tetragonal HgF<sub>2</sub> (space group P4<sub>2</sub>/mnm)
functional: DFT-LDA
remark: doubtful: it relaxed to a cell whose proportions differ from the given one's by over 8%
atomic volume: 15.5 Å³/atom
measured: HgF2 (Fm-3m): volume 14.17 Å³/atom (diffraction)

α-cristobalite SiO<sub>2</sub>
functional: PBE0@PBE
calculated energy gap: 8.17 eV
measured: SiO2 (amorphous, fused silica): band gap 9.0 eV (298 K)